Crystal, Symmetry, System, Theory, Plasma frequency of the Drude term [eV], experiment
Ca3YO4, "Cmmm, #65", -, "r²SCAN, from the optical spectrum", 4.11, -
NbSe2, P63/mmc, -, "r²SCAN, from the optical spectrum", 3.20, "plasma energy 2.71 eV (in the basal plane, from the integrated optical conductivity, on a single crystal)"
K2HfTe2Cl, P-3m1, "wavelength: 555, thickness: 200", "PBEsol, from the optical spectrum", 2.69, -
Nb5Te4, I4/m, -, "r²SCAN, from the optical spectrum", 2.79, -
IrB (iridium monoboride), "P-6m2, #187", -, "r²SCAN, from the optical spectrum", 5.21, -
Hf8C5, "R-3m, #166", -, "r²SCAN, from the optical spectrum", 2.41, -
Na5Cr3O6, "R-3m, #166", "wavelength: 633, thickness: 10", "r²SCAN, from the optical spectrum", 3.10, -
Cu37Ga9Si6, "P3, #143", -, "r²SCAN, from the optical spectrum", 4.90, -
Rb3AgAu3, "Imm2, #44", -, "r²SCAN, from the optical spectrum", 2.79, -
Mg2Al3Si5, "Pm, #6", -, "r²SCAN, from the optical spectrum", 3.64, -
U2Re2C3, "C2/m, #12", "wavelength: 633, thickness: 10", "r²SCAN, from the optical spectrum", 1.81, -
LuScTe2, "R-3m, #166", -, "r²SCAN, from the optical spectrum", 5.13, -
ZnAl5, "P63/mmc, #194", -, "r²SCAN, from the optical spectrum", 8.84, -
TiTa3S8, P-3m1, -, "r²SCAN, from the optical spectrum", 4.09, -
NaZn2O2, "I4/mmm, #139", -, "r²SCAN, from the optical spectrum", 3.77, -
CaNd6Sc7Te14, "R-3, #148", "wavelength: 633, thickness: 10", "r²SCAN, from the optical spectrum", 2.35, -
Sc5Se4S2, "C2/m, #12", -, "r²SCAN, from the optical spectrum", 3.76, -
Na4PtIn, P63/mmc, -, "r²SCAN, from the optical spectrum", 4.92, -
Mg2Hg, P4/nmm, -, "r²SCAN, from the optical spectrum", 7.48, -
CdIn, "I41md, #109", "wavelength: 633, thickness: 10", "PBEsol, from the optical spectrum", 8.16, -
La2MgS3, "P-3m1, #164", -, "r²SCAN+rVV10, from the optical spectrum", 3.25, -
Mg2CuGa4, "P4/mmm, #123", -, "r²SCAN, from the optical spectrum", 7.77, -
rock-salt YTe, Fm-3m, -, "r²SCAN, from the optical spectrum", 5.82, -
AuZn2, "Pnma, #62", "wavelength: 633, thickness: 10", "r²SCAN, from the optical spectrum", 7.78, -